GGA-PBE predicts that monoclinic Lu4AlNbO10 in Cc (biaxial ε∥ = -2.4%, (100) plane) has a cell length a of 15.08 Å, a cell parameter along the b axis of 6.689 Å, a unit cell dimension c of 10.38 Å, a density of 7.229 g cm⁻³, an average nearest-neighbor distance ⟨dNN⟩ of 1.934 Å and a d_min(Nb–first shell) of 1.828 Å.
GGA-PBEsol predicts that orthorhombic ZrNiSi2 in Pmn21 (biaxial ε∥ = -1%, (001) plane) has a cell length a of 3.810 Å, a cell parameter along the b axis of 5.588 Å, a unit cell dimension c of 5.224 Å, a density of 6.153 g cm⁻³, an average nearest-neighbor distance ⟨dNN⟩ of 2.430 Å and a d_min(Zr–first shell) of 2.701 Å.
PBE+U predicts that tetragonal Rb3CrF7 in P4/mbm has a cell length a of 8.300 Å and a unit cell dimension c of 5.933 Å. Experiment gives it a = 8.084, c = 5.902 Å (diffraction).
GGA-PBEsol gives 19H-silicon carbide (+4.5% [0001] uniaxial strain) a cell length a of 3.070 Å, a unit cell dimension c of 50.03 Å, a density of 3.098 g cm⁻³, an average nearest-neighbor distance ⟨dNN⟩ of 1.896 Å, a d_min(C–first shell) of 1.895 Å and a maximum first-shell bond length around carbon of 1.963 Å. Experimentally, unstrained SiC (hexagonal, P63mc) has a density of 3.21 g/cm³ (293 K). Experimentally, unstrained SiC (α, 19-layer, P3m1) has a = 3.073, c = 47.75 Å.
r2SCAN+D3(BJ) predicts that rhombohedral PI3 (phosphorus triiodide) in R-3 has a cell length a of 7.112 Å, a unit cell dimension c of 21.69 Å, a density of 4.316 g cm⁻³, an average nearest-neighbor distance ⟨dNN⟩ of 2.489 Å, a d_min(P–first shell) of 2.489 Å and a maximum first-shell bond length around phosphorus of 2.489 Å. As measured, PI3 (P63) has a density of 4.2 g/cm³.
GGA-PBEsol gives trigonal CrNiTe2 in P-3m1 (+3% [11-20] uniaxial strain) a cell length a of 3.955 Å, a unit cell dimension c of 5.543 Å, a density of 7.951 g cm⁻³, an average nearest-neighbor distance ⟨dNN⟩ of 2.649 Å, a d_min(Cr–first shell) of 2.699 Å and a maximum first-shell bond length around chromium of 2.772 Å.
GGA-PBE gives monoclinic Ni2TeCS2 in P21 (biaxial ε∥ = +0.5%, (001) plane) a cell length a of 5.377 Å, a cell parameter along the b axis of 5.971 Å, a unit cell dimension c of 5.988 Å, a density of 5.565 g cm⁻³, an average nearest-neighbor distance ⟨dNN⟩ of 2.028 Å and a d_min(C–first shell) of 1.708 Å.
rev-vdW-DF2 gives rhombohedral ordered SnSi1.5Ge0.5C2 in R3m a cell length a of 3.187 Å, a unit cell dimension c of 50.13 Å, a density of 4.999 g cm⁻³ and an average nearest-neighbor distance ⟨dNN⟩ of 2.023 Å.
LDA predicts that monoclinic Hf2W2N5 in C2/m (biaxial ε∥ = +1.5%, (001) plane) has a cell length a of 9.717 Å, a cell parameter along the b axis of 4.295 Å, a unit cell dimension c of 6.768 Å, a density of 13.07 g cm⁻³, an average nearest-neighbor distance ⟨dNN⟩ of 2.096 Å and a d_min(N–first shell) of 2.006 Å.
GGA-PBEsol gives orthorhombic WNiSi in Amm2 (at a pressure of 6 GPa) a cell length a of 7.549 Å, a cell parameter along the b axis of 4.761 Å, a unit cell dimension c of 7.965 Å, a density of 12.56 g cm⁻³, an average nearest-neighbor distance ⟨dNN⟩ of 2.399 Å and a d_min(Ni–first shell) of 2.232 Å.
GGA-PBE gives hexagonal BaTiS3 in P63/mmc (+0.5% uniaxial strain along [1-100]) a cell length a of 6.831 Å, a unit cell dimension c of 5.842 Å, a density of 3.972 g cm⁻³, an average nearest-neighbor distance ⟨dNN⟩ of 2.628 Å, a d_min(S–first shell) of 2.435 Å and a maximum first-shell bond length around sulfur of 2.438 Å. Experimentally, unstrained BaTiS3 (P63/mmc) has a = 6.756, c = 5.798 Å (diffraction).
GGA-PBEsol gives monoclinic EuScMn4P4 in P2/m a cell length a of 6.388 Å, a cell parameter along the b axis of 3.736 Å, a unit cell dimension c of 6.446 Å, a density of 5.835 g cm⁻³, an average nearest-neighbor distance ⟨dNN⟩ of 2.334 Å and a conventional unit cell angle β of 90.08 deg.
rVV10 gives CrPS4 in C2/m a cell length a of 10.98 Å, a cell parameter along the b axis of 7.334 Å, a unit cell dimension c of 6.119 Å, a density of 2.847 g cm⁻³, an average nearest-neighbor distance ⟨dNN⟩ of 2.131 Å and a conventional unit cell angle β of 92.11 deg. Experiment gives it a = 10.857, b = 7.248, c = 6.142 Å (powder X-ray diffraction, on the paper's own axes). Experiment gives CrPS4 (C2) a density of 2.88 g/cm³ (directly measured density).
GGA-PBEsol gives tetragonal Fe2Mn in I4/mmm (remark: doubtful) a cell length a of 2.428 Å, a unit cell dimension c of 10.57 Å, a density of 8.875 g cm⁻³, an average nearest-neighbor distance ⟨dNN⟩ of 2.428 Å, a d_min(Fe–first shell) of 2.428 Å and a maximum first-shell bond length around iron of 2.512 Å.
GGA-PBE gives orthorhombic Sr2Cu3InO7 in Pmmm a cell length a of 3.665 Å, a cell parameter along the b axis of 3.887 Å, a unit cell dimension c of 11.55 Å, a density of 5.981 g cm⁻³, an average nearest-neighbor distance ⟨dNN⟩ of 2.054 Å and a d_min(In–first shell) of 2.328 Å.
r²SCAN gives GeSiO4 in P21/c (+2.25% uniaxial strain along [001]) a cell length a of 5.133 Å, a cell parameter along the b axis of 4.266 Å, a unit cell dimension c of 5.220 Å, a density of 5.279 g cm⁻³, an average nearest-neighbor distance ⟨dNN⟩ of 1.787 Å and a d_min(Ge–first shell) of 1.869 Å.
PBE+D3(BJ) predicts that trigonal ordered HfS0.4Se1.6 in P-3m1 (biaxial ε∥ = -1.5%, (0001) plane) has a cell length a of 3.639 Å, a unit cell dimension c of 30.23 Å, a density of 7.609 g cm⁻³, an average nearest-neighbor distance ⟨dNN⟩ of 2.620 Å, a d_min(S–first shell) of 2.530 Å and a maximum first-shell bond length around sulfur of 2.530 Å.
PBE+D3(BJ) gives monoclinic MoReS2Te2 in Pm a cell length a of 5.790 Å, a cell parameter along the b axis of 3.242 Å, a unit cell dimension c of 13.30 Å, a density of 8.022 g cm⁻³, an average nearest-neighbor distance ⟨dNN⟩ of 2.491 Å and a conventional unit cell angle β of 93.87 deg.
r²SCAN predicts that rhombohedral PbBi2HfO6 in R32 (at a pressure of 6 GPa) has a cell length a of 6.102 Å, a unit cell dimension c of 14.34 Å, a density of 9.694 g cm⁻³, an average nearest-neighbor distance ⟨dNN⟩ of 2.129 Å and a ⟨d⟩ from the Hf site to its 3 NNs of 1.922 Å.
GGA-PBEsol predicts that trigonal Na2SeO3 (sodium selenite) in P321 (biaxial ε∥ = +1.5%, (0001) plane) has a cell length a of 5.676 Å, a unit cell dimension c of 6.274 Å, a density of 3.282 g cm⁻³, an average nearest-neighbor distance ⟨dNN⟩ of 1.960 Å, a d_min(Na–first shell) of 2.392 Å and a maximum first-shell bond length around sodium of 2.509 Å. When unstrained Na2SeO3 (monoclinic, P21/c) is measured, the density is 3.4 g/cm³.
GGA-PBEsol predicts that tetragonal PFeO3 in P4mm (at a pressure of 5 GPa) has a cell length a of 3.335 Å, a unit cell dimension c of 4.840 Å, a density of 4.159 g cm⁻³, an average nearest-neighbor distance ⟨dNN⟩ of 1.838 Å and a ⟨d⟩ from the Fe site to its 5 NNs of 1.937 Å.
GGA-PBEsol predicts that trigonal Ga2AlAs3 in P3m1 has a cell length a of 4.024 Å, a unit cell dimension c of 9.846 Å, a density of 4.706 g cm⁻³, an average nearest-neighbor distance ⟨dNN⟩ of 2.461 Å, a d_min(Ga–first shell) of 2.461 Å and a maximum first-shell bond length around gallium of 2.469 Å.
GGA-PBEsol gives orthorhombic ordered Mg0.25Cd0.5Zn0.25Se in Amm2 (-3.6% [100] uniaxial strain) a cell length a of 4.044 Å, a cell parameter along the b axis of 8.411 Å, a unit cell dimension c of 12.15 Å, a density of 5.068 g cm⁻³, an average nearest-neighbor distance ⟨dNN⟩ of 2.514 Å and a d_min(Cd–first shell) of 2.606 Å.
GGA-PBE gives WO3 in P1 (-0.75% biaxial strain in the (001) plane) a cell length a of 7.338 Å, a cell parameter along the b axis of 7.649 Å, a unit cell dimension c of 8.262 Å, a density of 5.915 g cm⁻³, an average nearest-neighbor distance ⟨dNN⟩ of 1.828 Å and a d_min(W–first shell) of 1.717 Å. In the lab, unstrained WO3 (P21/c) shows a density of 7.16 g/cm³ (specific gravity).
PBE+D3(BJ) predicts that trigonal VPt2Se4Te2 in P-3m1 (biaxial ε∥ = +2%, (0001) plane) has a cell length a of 3.886 Å, a unit cell dimension c of 15.10 Å, a density of 8.514 g cm⁻³, an average nearest-neighbor distance ⟨dNN⟩ of 2.598 Å, a d_min(Te–first shell) of 2.630 Å and a maximum first-shell bond length around tellurium of 2.630 Å.
GGA-PBEsol predicts that orthorhombic Hg3Sb in Pmmm (at a pressure of 4 GPa) (remark: doubtful: the cells may differ in a second way, such as a distortion that only some of them made, so their differences needn't come from the stated change) has a cell length a of 3.153 Å, a cell parameter along the b axis of 5.385 Å, a unit cell dimension c of 5.385 Å, an average nearest-neighbor distance ⟨dNN⟩ of 3.120 Å, a d_min(Sb–first shell) of 3.120 Å and a maximum first-shell bond length around antimony of 3.153 Å.
GGA-PBEsol gives α-diniobium carbide in Pnma (-1.6% [010] uniaxial strain) a cell length a of 10.89 Å, a cell parameter along the b axis of 3.019 Å, a unit cell dimension c of 4.959 Å, a density of 8.056 g cm⁻³, an average nearest-neighbor distance ⟨dNN⟩ of 2.152 Å and a d_min(Nb–first shell) of 2.152 Å. Measurements on unstrained Nb2C (Fe2N type, P63/mmc) find a density of 7800 kg/m³.
GGA-PBE gives monoclinic Cr2HfGe2 in P2/c a cell length a of 5.196 Å, a cell parameter along the b axis of 7.811 Å, a unit cell dimension c of 7.510 Å and a conventional unit cell angle β of 90.10 deg.
GGA-PBE predicts that orthorhombic ordered Hf0.5Zr0.25Ti0.25N in Pmm2 (biaxial ε∥ = +2%, (001) plane) has a cell length a of 3.248 Å, a cell parameter along the b axis of 4.583 Å, a unit cell dimension c of 6.271 Å, a density of 9.822 g cm⁻³, an average nearest-neighbor distance ⟨dNN⟩ of 2.238 Å and a d_min(N–first shell) of 2.201 Å.
GGA-PBEsol predicts that orthorhombic ZnB4Ge in Pmmm (at a pressure of 3 GPa) has a cell length a of 3.031 Å, a cell parameter along the b axis of 3.494 Å, a unit cell dimension c of 5.263 Å, a density of 5.400 g cm⁻³, an average nearest-neighbor distance ⟨dNN⟩ of 1.983 Å and a d_min(Zn–first shell) of 2.467 Å.
GGA-PBEsol gives trigonal Sn2GeTe3 in P-3m1 a cell length a of 4.346 Å, a unit cell dimension c of 10.73 Å, a density of 6.552 g cm⁻³ and an average nearest-neighbor distance ⟨dNN⟩ of 3.057 Å.
PBE+D3(BJ) predicts that trigonal ordered HfS0.5Se1.5 in P3m1 has a cell length a of 3.686 Å, a unit cell dimension c of 12.00 Å, a density of 7.360 g cm⁻³, an average nearest-neighbor distance ⟨dNN⟩ of 2.623 Å, a d_min(Se–first shell) of 2.660 Å and a maximum first-shell bond length around selenium of 2.675 Å.